Simulation summary

Within SCAN, tetragonal Hg3SnS2Te2 [P4/mmm] (remark: doubtful: it includes the strain energy of another functional's geometry) is found to have a formation energy of -0.1 eV per atom.

Experimentally, unstrained Ti2N (I41/amd) has a volume of 12.58 Å³/atom (diffraction). delta′-dititanium nitride [I41/amd] (+3% equibiaxial strain in (001)) was studied in DFT (PBEsol), where its volume equals 13 Å³ per atom.

trigonal PbSiCl6 [P312] was studied in HSE06@PBE, where its calculated band gap equals 4.5 eV.

Within HSE06@PBE, Ga4Al2SbPAs4 [C2] (-1% biaxial strain in the (001) plane) is found to have a calculated band gap of 1.3 eV.

In experiments on SrSe (Fm-3m), the band gap is 3.81 eV (single crystal, optical spectra). rock-salt SrSe [Fm-3m] was studied in DFT (PBE), where its calculated band gap equals 2.2 eV.

trigonal ZrTiS2Se2 [P3m1] was studied in MACE-MPA-0+D3(BJ) (machine-learned potential), where its elastic constant C44 equals 5.62 GPa and its Poisson's ratio (Hill average) equals 0.301.

orthorhombic HfZr2GeSe8 [Pmm2] was studied in DFT (PBE), where its density of states within about 0.4 eV of the Fermi level equals 0.213 states/eV per atom.

rutile hafnium oxide (-3% strain along [100], no Poisson relaxation) was studied in WC, where its energy relative to the unstrained cell equals 10.31 meV/atom and its uniaxial stress, positive in tension equals -8.373 GPa.

Within SevenNet-l3i5 (machine-learned potential), cubic VNiSi [F-43m] is found to have a longitudinal speed of sound in a polycrystal of 7.725 km/s, a transverse speed of sound in a polycrystal of 3.010 km/s and an elastic Debye temperature of 424.9 K.

Within PBE0, tetragonal Li2MgZrO4 [I-4m2] (+1.6% strain along [001], no Poisson relaxation) is found to have a calculated band gap of 5.5 eV.

Within DFT (PBE), orthorhombic tantalum pentoxide [Cmmm] (under uniaxial strain of -2.4% in the [001] direction) (remark: without LO-TO splitting) is found to have a highest zone-center phonon of 833 cm⁻¹.

NaZrS2 [R3m] was studied in PET-OMat-S (machine-learned potential), where its elastic constant C44 equals 21.74 GPa, its Poisson's ratio (Hill average) equals 0.279, its longitudinal speed of sound in a polycrystal equals 5.190 km/s, its transverse speed of sound in a polycrystal equals 2.872 km/s and its elastic Debye temperature equals 349.3 K.